Simulation summary

[MACE-MPA-0 (machine-learned potential)] Al2PAs [R3m], (11-20) surface, 3.9 Å film: surface formation energy = 0.66 J/m2
[PBE] monoclinic Y3In2Ga3N8 [Cm, monoclinic] (remark: doubtful: it includes the strain energy of another functional's geometry): formation energy = -0.47 eV per atom
[PW91] half-Heusler LiInSn, Ge on the In site (Ge_In), substituted fraction x = 1/8: N(E) within ~0.4 eV of E_F = 0.187 states/eV per atom
[revPBE+D3] monoclinic Bi4SeS5 [Pm, monoclinic], 2D form, 3-layer stack (remark: doubtful): electron affinity = 5.00 eV
[WC] WMoCuAl5 [P4/mmm], neutral Mo-on-Cu antisite, 32-atom cell: N(E) within ~0.4 eV of E_F = 0.360 states/eV per atom
[HSE06@PBE] monoclinic BiSb3S3Te3 [Cm, monoclinic], 2D form, 2-layer stack (remark: doubtful: the step to a band edge, which was taken from another method's bands, may not hold here): calculated E_g = 0.54 eV
[PET-MAD-S 1.6 (machine-learned potential)] tetragonal TaW6 [I4/mmm, tetragonal]: V/N = 16.2 Å³ per atom
[optB88-vdW] SrPd2As2 [I4/mmm], (100) surface, 8.7 Å film: surface formation energy = 0.88 J/m2
[PBEsol] orthorhombic TiNiSi2 [Pmn21, orthorhombic]: N(E) within ~0.2 eV of E_F = 0.365 states/eV per atom
[WC] Fe7WNi2 [Amm2]: N(E) within ~0.4 eV of E_F = 0.813 states/eV per atom, spin polarisation near the Fermi level = -6.74 %, maximum spin magnetic moment on a single atom = 2.561 μ_B
[revPBE+D3(BJ)] monoclinic Al2B3As2P3 [Cm, monoclinic] (remark: doubtful: it includes the strain energy of another functional's geometry): formation energy referenced to the Cm phases of Al2B3P5 and Al2B3As5 = 16.13 meV/atom
[PBE] rutile germanium(IV) oxide(110) surface [P42/mnm, tetragonal], 9.5 Å slab: nearest-neighbor distance averaged over all atoms = 1.871 Å, geometric slab thickness excluding atomic radii = 8.812 Å, shortest nearest-neighbor distance = 1.819 Å
[PBE] tetragonal In2PAs(110) surface [I-42d, tetragonal], 8.6 Å slab: valence band maximum below the vacuum level = 5.07 eV
[HSE06] HfZrS2Te2, 2D form (remark: doubtful: the step to a band edge, which was taken from another method's bands, may not hold here): calculated E_g = 0.00 eV
[PBE+D3(BJ)] trigonal Ga4TeSe3 [P3m1, trigonal], Cl on the Se site (Cl_Se) (site 2 of 3), substituted fraction x = 1/12 (remark: doubtful): ΔE_sub = 0.55 eV
[PBEsol] orthorhombic SnSiO4 [Cmmm, orthorhombic]: Voigt–Reuss–Hill shear modulus = 128.6 GPa, polycrystalline Young's modulus (Hill) = 327.8 GPa
[r²SCAN+D3(BJ)] monoclinic In2TeSe [Cm, monoclinic], 2D form, 1 layer thick: hole conductivity effective mass (directional harmonic mean) = 3.486 m₀
[HSE06@PBE] trigonal Zn2STe(11-20) surface [P3m1, trigonal], 4.0 Å slab: valence band maximum below the vacuum level = 6.51 eV
[PET-OMat-S (machine-learned potential)] rhombohedral In4AlP5(11-20) surface [R3m, rhombohedral], 6.2 Å slab: surface formation energy = 0.64 J/m2
[PBEsol] monoclinic CuAl7 [C2/m, monoclinic]: lattice parameter a = 12.08 Å, b-axis lattice constant = 2.826 Å, lattice constant c = 9.249 Å
[rev-vdW-DF2] monoclinic Al4P3As(010) surface [Cm, monoclinic], 5.9 Å slab (remark: doubtful: it includes the strain energy of another functional's geometry): surface formation energy = 1.09 J/m2
[r²SCAN] orthorhombic Hf3ZrO8 [Pmm2, orthorhombic], neutral O vacancy (V_O) (site 6 of 6), supercell of 24 atoms: calculated widest DOS gap near the Fermi level E_F = 2.699 eV, calculated energy gap between occupied and unoccupied states = 1.473 eV
[r²SCAN] trigonal tin(IV) oxide [P3221, trigonal]: calculated widest DOS gap near the Fermi level E_F = 2.406 eV, calculated energy gap between occupied and unoccupied states = 2.406 eV [expt.: SnO2 (P42/mnm): band gap 3.6 eV (300 K, optical)]
[PBE+D3(BJ)] orthorhombic AuTlGa [Imma, orthorhombic] (remark: doubtful: it includes the strain energy of another functional's geometry): formation energy referenced to the I4/mcm phases of AuTl2 and AuGa2 = 33.34 meV/atom
[SevenNet-0 (machine-learned potential)] monoclinic In3AlO6 [Cm, monoclinic]: formation energy = -1.83 eV per atom
[MACE-MPA-0 (machine-learned potential)] ScIn2Cu3O6 [C2/m]: V/N = 14.0 Å³ per atom
[SevenNet-l3i5+D3(BJ) (machine-learned potential)] tetragonal Na2HF(110) surface [P4/mmm, tetragonal], 7.0 Å slab: surface formation energy = 0.41 J/m2
[HSE06] wurtzite indium monoarsenide: calculated widest DOS gap near the Fermi level E_F = 0.554 eV, calculated energy gap between occupied and unoccupied states = 0.554 eV [expt.: InAs (wurtzite, P63mc): band gap 0.48 eV (nanostructure, 10 K, polarized photocurrent spectroscopy)]
[PBEsol] trigonal Al5GaN6 [P31m, trigonal], Cd on the Al site (Cd_Al) (site 2 of 2), 20% Cd-doped (remark: doubtful): total spin moment per cell = 0.935 μ_B
[HSE06@PBE] monoclinic Hf2ZrS6 [C2/m, monoclinic], 2D form, 2-layer stack: calculated E_g (direct) = 2.201 eV
[PBE] rhombohedral lithium gallium diselenide(11-20) surface [R3m, rhombohedral], 8.1 Å slab: electron affinity = 4.40 eV
[r²SCAN] rhombohedral InAl5N6 [R3, rhombohedral], neutral Al vacancy (V_Al) (site 1 of 3), supercell of 24 atoms: total spin moment per cell = 3.002 μ_B